According to DFT-HSE06, Ca$_2$Cs$_4$Cl$_4$IBr$_3$ (space group Amm2, #38) has an atomic volume of 39.5 Å³ per atom.
According to DFT-HSE06, CaCsSbBr$_6$ (space group P312, #149) has an atomic volume of 43.3 Å³ per atom.
According to SOGGA, ordered Zn$_{0.5}$Hg$_{0.5}$As$_2$ (space group F222, #22) has an atomic volume of 22.5 Å³ per atom.
According to MACE-MPA-0 (machine-learned potential), CeNiZn (space group P-62m) has an atomic volume of 18.5 Å³ per atom.
At the DFT-r2SCAN level, SnZn$_2$Co$_2$Si (space group Amm2, #38) shows an atomic volume of 15.1 Å³ per atom.
At the rVV10 level, ordered MoS$_{0.6}$Se$_{1.4}$ (space group Cm, #8) shows an atomic volume of 20.5 Å³ per atom.
According to WC, Cu$_4$Pt$_2$La$_3$ (space group C2/m, #12) has an atomic volume of 20.6 Å³ per atom.
According to DFT-r2SCAN, K2MgZrSe4 (space group P2/m) has an atomic volume of 26.3 Å³ per atom.
At the DFT-PBEsol level, Nb5VW4 (space group P4/mmm) shows an atomic volume of 16.3 Å³ per atom.
According to AM05, CuWTi (space group P4/nmm, #129) has an atomic volume of 14.3 Å³ per atom.
According to DFT-PBEsol, CdTe (space group Pnma, #62) has an atomic volume of 32.1 Å³ per atom. When CdTe (F-43m) is measured, the volume is 34.01 Å³/atom (diffraction).
According to DFT-HSE06, TaV2Ni6Zn3 (space group Cmmm) has an atomic volume of 12.1 Å³ per atom.
According to rev-vdW-DF2, RhSb$_3$Se$_6$S$_2$ (space group C2/m, #12) has an atomic volume of 24.3 Å³ per atom.
At the DFT-r2SCAN level, V$_2$Zr$_2$C$_3$N (space group C2/m, #12) shows an atomic volume of 10.7 Å³ per atom.
According to DFT-PBEsol, V5Sn (space group Cmmm) has an atomic volume of 14.1 Å³ per atom.
At the DFT-HSE06 level, Rh$_2$Ta (space group C2/m, #12) shows an atomic volume of 15.0 Å³ per atom.